First-principles data

At the PBEsol level, Ni2SbTe (P-6m2) shows a B_0 of 124 GPa. According to r2SCAN, Ba3Ga2Al3 (P63/mmc) has a shear modulus G of 25 GPa and an elastic modulus (E) of 61 GPa. At the r2SCAN level, monoclinic Mg2ZnAs2 (magnesium zinc arsenide) (P2_1/m, no. 11) shows an electronic dielectric permittivity ε_el (r2SCAN meta-GGA) of 10.36. At the r2SCAN level, the (101) surface of SrCaSn (Pnma) shows a surface energy of 0.69 J/m². At the r2SCAN level, the (103) surface of tetragonal NdZnAsO (P4/nmm, no. 129) (remark: may be polar) shows a surface energy of 0.94 J/m². According to r2SCAN+DMFT at 600 K with a fixed double counting, paramagnetic, orthorhombic Ti3C2N (Immm, no. 71) has a computed paramagnetic-phase band gap from dynamical mean-field theory of 0.0 eV, a DMFT mass enhancement of 1.09 and an equal-time local moment from DMFT of 1.458 Bohr magnetons. At the r2SCAN level, orthorhombic BaB2Se6 (Cmce, no. 64) shows an average volume per atom of 25.7 A^3/atom. In experiments on it, the volume is 24.85 Å³/atom (diffraction). At the r2SCAN level, cubic perovskite barium stannate (without spin polarization) shows an average volume per atom of 14.1 A^3/atom. As measured, BaSnO3 (Pm-3m) has a volume of 13.87 Å³/atom (diffraction). At the r2SCAN level, MnRuAs4 (P2/m) shows a ρ_calc of 7.33 g/cm^3, an E_hull (compound itself excluded from the hull) of 44 meV/atom, a cohesive energy of 3.83 eV per atom and a DOS(E_F) of 0.42 per eV per atom. At the r2SCAN level, the (110) surface of CuZn2AlS4 (I-42m) shows a surface energy of 0.61 J/m². According to r2SCAN, cubic Mn-Co compound MnCo7 (Fm-3m, no. 225) has a total magnetic moment per atom of 1.98 μB per atom. According to the RPA on the bulk modulus (on r2SCAN's orbitals), tetragonal Ag2HgSiSe4 (I-42m, no. 121) has a bulk modulus K calculated within the RPA of 57.8 GPa. At the r2SCAN level, Ge4SeS3 (P-1) shows a shear modulus G of 18 GPa and an elastic modulus (E) of 42 GPa. At the r2SCAN level, tetragonal LaPt2Si2 (lanthanum platinum silicide) (P4/nmm, no. 129) shows a shear modulus G of 57 GPa and an elastic modulus (E) of 151 GPa. At the Boltzmann equation in r2SCAN, with Mg's mass set to 112.4 level, Mg2Cd2TeSe3 (C2) (temperature: 300, mass of: Mg, mass: 112.4) shows a directionally averaged κ_L at 300 K from the r2SCAN phonon BTE with one element's mass altered of 5.79 W/(m K), a phonon thermal conductivity κ_ph in the highest-κ direction at 300 K, from the Boltzmann equation with r2SCAN and a modified mass for one element of 6.04 W/(m K), a lattice thermal conductivity along the least conductive direction at 300 K (BTE, r2SCAN, one element's atomic mass modified) of 5.52 W/(m K), a ratio of κ_ph along the most conductive direction to that along the least conductive at 300 K with one element assigned a different mass (Boltzmann transport, r²SCAN meta-GGA) of 1.10, an orientationally averaged lattice thermal conductivity κ_l at 300 K with monoisotopic elements and mass substitution on one species (Peierls–Boltzmann equation, r2SCAN) of 5.91 W/(m K) and a r²SCAN BTE mode-averaged phonon linewidth normalized by frequency at 300 K with mass substitution on one element of 2.00 %. According to r2SCAN, triclinic SrZr(PO4)2 (P-1, no. 2) has a B_0 of 71 GPa.